Simulation summary

Formula	Space group	Theory	Compression modulus [GPa]	lab value
rhombohedral La2O	R-3m, #166	DFT (r2SCAN)	50	-
monoclinic Ta2AgTe4	Pm, #6	r²SCAN+rVV10	59	-
La2ZrSe5	Pnma	DFT (r2SCAN)	66	-
LiSr2InGe2	Pnma	r²SCAN+rVV10	44	-
cubic PtSbTe	P2_13, #198	DFT (r2SCAN)	101	-
hexagonal AlMo2TiC2	P6_3/mmc, #194	DFT-PBEsol	234	-
tetragonal AgFe	P4/mmm, #123	DFT (r2SCAN)	128	-
LiAcS2	P21/c	r²SCAN+rVV10	55	-
hexagonal GaCu3	P6_3/mmc, #194	r²SCAN+rVV10	156	-
cubic PdMoHf2	Fm-3m, #225	DFT (r2SCAN)	171	-
CuIn2Se4	I-4	r²SCAN+rVV10	39	-
CaGa2O4	Pna21	DFT (r2SCAN)	88	-
rhombohedral Bi2Ge3Te6	R3m, #160	r²SCAN+rVV10	32	-
orthorhombic Zr3MgN	Pmn2_1, #31	DFT (r2SCAN)	104	-
Rh3Pb2Sb	Cmcm	DFT (r2SCAN)	132	-
tetragonal NbZrN	P4/nmm, #129	DFT (r2SCAN)	208	-
hexagonal BaSb2O7B2	P6_3/m, #176	r²SCAN+rVV10	55	-
orthorhombic ZnPt2Ca2	Immm, #71	r²SCAN+rVV10	91	-
cubic AuRhTa6	Pm-3, #200	DFT (r2SCAN)	227	-
orthorhombic InZnZr	Cmmm, #65	DFT (r2SCAN)	99	-
tetragonal TiSrN2	P4/nmm, #129	DFT (r2SCAN)	131	-
Ti2InC	P63/mmc	r²SCAN+rVV10	142	bulk modulus = 148 GPa (211 MAX phase, hexagonal, powder, 300 K, high-pressure synchrotron XRD in DAC)
tetragonal InAg2BS4	I-4, #82	DFT (r2SCAN)	74	-
hexagonal Bi2Sc3Te	P-62m, #189	r²SCAN+rVV10	67	-
Cu3NbSe4	I-42m	DFT (r2SCAN)	71	-
Ag2ZnSiTe2Se2	C2	r²SCAN+rVV10	53	-
scheelite-type SrMoO4	I41/a	r²SCAN+rVV10	78	bulk modulus = 72.6 GPa (adiabatic, Hill average from single-crystal elastic constants, ultrasonic pulse)
orthorhombic Pd4Ge	Cmmm, #65	DFT (r2SCAN)	164	-
Nd3N2SeBr	Pnma	r²SCAN+D4	47	-
hexagonal Fe3MnTa2	P6_3/mmc, #194	DFT (r2SCAN)	182	-
rhombohedral InPrS2	R-3m, #166	r²SCAN+rVV10	44	-
Ge4Se9	Pca21	r²SCAN+D4	13	-